{"formula": "Zn₂ScPN₄", "sg": "I4̄, tetragonal", "xc": "DFT-PBEsol", "electron effective mass [m_0]": 0.45}
{"formula": "NbV₈Mo", "sg": "C2/m, monoclinic", "xc": "DFT-PBEsol", "θD^el [K]": 373.1}
{"formula": "MgLaNi2Bi2", "sg": "P-3m1", "xc": "SCAN", "ΔHf [eV/atom]": -0.44}
{"formula": "Cr₂TaMoC₄", "sg": "Cm, monoclinic", "xc": "PET-OMat-S (machine-learned potential)", "ΔHf [eV/atom]": -0.09}
{"formula": "InGa₆As₅P₂", "sg": "Imm2, orthorhombic", "xc": "DFT-r2SCAN", "mh* (harmonic average over directions) [m_0]": 0.152}
{"formula": "IrAsTe", "sg": "Pca2₁, orthorhombic", "case": "ε_[010] = -0.75%, uniaxial", "xc": "DFT-HSE06", "volume [Å^3/atom]": 19.5}
{"formula": "BaHfN₂O₈", "sg": "P3̄, trigonal", "xc": "MACE-MPA-0 (machine-learned potential)", "remark": "without LO-TO splitting", "ω_max(Γ) [cm-1]": 947}
{"formula": "KTl2TaSe4", "sg": "I-42m", "xc": "DFT-PBEsol", "mass density [g/cm3]": 6.509, "nearest-neighbor distance averaged over all atoms [angstrom]": 2.702, "a-axis length [angstrom]": 7.800, "lattice parameter c [angstrom]": 7.923, "average distance from the K site to its 14 nearest neighbors [angstrom]": 3.699}
{"formula": "ordered ZnSe₀.₂₅S₀.₂₅Te₀.₅", "sg": "Fmm2, orthorhombic", "xc": "DFT-r2SCAN", "volume [Å^3/atom]": 24.7}
{"formula": "inverse Heusler Fe₂CoSi", "case": "biaxial ε∥ = +2%, (001) plane", "xc": "DFT-PBEsol", "total magnetic moment per atom [μB per atom]": 1.22, "observed": "unstrained Fe2CoSi (inverse Heusler Xa (Hg2CuTi type), F-43m): saturation moment per atom 1.248 μB"}
{"formula": "Ta₆WSi", "sg": "Pm3̄, cubic", "xc": "DFT-r2SCAN", "volume [Å^3/atom]": 17.2}
{"formula": "PbTl₂Se₂O₈", "sg": "R3̄m, rhombohedral", "xc": "DFT-HSE06", "calculated band-gap energy [eV]": 5.05}
{"formula": "Sc₄ZrTaCo₆", "sg": "I4/mmm, tetragonal", "xc": "AM05", "remark": "doubtful: it includes the strain energy of another functional's geometry", "ΔHf [eV/atom]": -0.28}
{"formula": "Ba₄NiSbO₈", "sg": "Cmmm, orthorhombic", "xc": "DFT-PBEsol", "volume [Å^3/atom]": 15.2}
{"formula": "AgHgF3", "sg": "Pm-3m", "xc": "DFT-HSE06", "remark": "doubtful", "calculated smallest valence-to-conduction band gap at the same k-point [eV]": 4.092}
{"formula": "LaPdPtGe₂", "sg": "I4̄m2, tetragonal", "xc": "DFT-HSE06", "C33 [GPa]": 193.3, "C44 [GPa]": 52.56, "ν (Hill average)": 0.328, "vL (polycrystal) [km s⁻¹]": 4.268, "polycrystalline transverse sound velocity [km s⁻¹]": 2.161, "θD^el [K]": 268.4}
{"formula": "Sb2S3", "case": "sheet, +1.6% uniaxial strain along a shortest lattice vector, other dimensions held", "xc": "CHGNet 0.3.0+D3(BJ) (machine-learned potential)", "in-plane uniaxial stress (+ tensile, − compressive) [N/m]": 0.127}
{"formula": "Ag₂CaSiS₄", "sg": "Pmn2₁, orthorhombic", "case": "biaxial ε∥ = +1.5%, (001) plane", "xc": "DFT-r2SCAN", "longest S bond length in the first coordination shell [angstrom]": 2.151, "strain component in the direction normal to (001) [%]": -2.018}
{"formula": "NbAg2", "sg": "Immm", "xc": "MS-PBEl", "volume [Å^3/atom]": 17.0}
{"formula": "La₂PdAgO₆", "sg": "R3̄, rhombohedral", "xc": "SevenNet-l3i5 (machine-learned potential)", "remark": "without LO-TO splitting", "ω_max(Γ) [cm-1]": 514}
{"formula": "Ge₃Si₆C₅", "sg": "R3m, rhombohedral", "case": "external pressure of 2 GPa", "xc": "DFT (LDA)", "electronic density of states near the Fermi level (within about 0.4 eV) [states/eV per atom]": 0.252}
{"formula": "Sr₂SbI", "sg": "R3̄m, rhombohedral", "xc": "DFT-r2SCAN", "bulk modulus [GPa]": 24}
{"formula": "SrZrIrAl", "sg": "F-43m", "xc": "WC", "G_VRH [GPa]": 24.70, "modulus of elasticity (Hill average) [GPa]": 69.11, "C11 [GPa]": 167.1, "C12 [GPa]": 87.88, "C44 [GPa]": 17.83}
{"formula": "Zn5CdSiO8", "sg": "Immm", "xc": "DFT-HSE06", "mass density [g/cm3]": 6.208, "nearest-neighbor distance averaged over all atoms [angstrom]": 1.984, "a-axis length [angstrom]": 5.974, "cell parameter along the b axis [angstrom]": 6.187, "lattice parameter c [angstrom]": 8.617, "average distance from the Si site to its 6 nearest neighbors [angstrom]": 1.818}
{"formula": "AgAl₂S₄", "sg": "P4̄2m, tetragonal", "case": "(001)-plane biaxial strain: +1.5%, cell clamped out of plane", "xc": "HISS", "electronic density of states near the Fermi level (within about 0.2 eV) [states/eV per atom]": 0.535, "E_strained − E_unstrained [meV atom⁻¹]": 3.734, "average in-plane stress (tensile positive) [GPa]": 1.664}
{"formula": "ordered Hg₀.₃₇₅Zn₀.₆₂₅S₀.₇₅Te₀.₂₅", "sg": "P3m1, trigonal", "xc": "DFT (LDA)", "remark": "doubtful: it includes the strain energy of another functional's geometry", "ΔHf [eV/atom]": -0.53}
{"formula": "PbSnZnS₃", "sg": "I4mm, tetragonal", "xc": "SevenNet-0 (machine-learned potential)", "wavenumber of the lowest-lying optical phonon at the Brillouin zone centre (negative if imaginary) [cm-1]": -138.3}
{"formula": "Ag₂Cu₃CoSn₂", "sg": "Pm, monoclinic", "xc": "DFT (LDA)", "electronic density of states near the Fermi level (within about 0.2 eV) [states/eV per atom]": 0.529}
{"formula": "PdTaF₆", "sg": "Fm3̄m, cubic", "case": "external pressure of 2 GPa", "xc": "SCAN", "remark": "doubtful: the average over energy may be far from the value at the Fermi level itself, and can even change the other way", "electronic density of states near the Fermi level (within about 0.2 eV) [states/eV per atom]": 1.012}
{"formula": "Ga2Al4N5As", "sg": "P3m1", "xc": "DFT (LDA)", "electronic density of states near the Fermi level (within about 0.4 eV) [states/eV per atom]": 0.163}
{"formula": "Cd₇Sn₂", "sg": "P3̄1m, trigonal", "xc": "MACE-MPA-0 (machine-learned potential)", "ΔHf [eV/atom]": 0.04}
{"formula": "Ag₂HgSnS₂Te₂", "sg": "C2, monoclinic", "xc": "GW (G0W0 from r²SCAN)", "calculated smallest valence-to-conduction band gap at the same k-point [eV]": 0.375}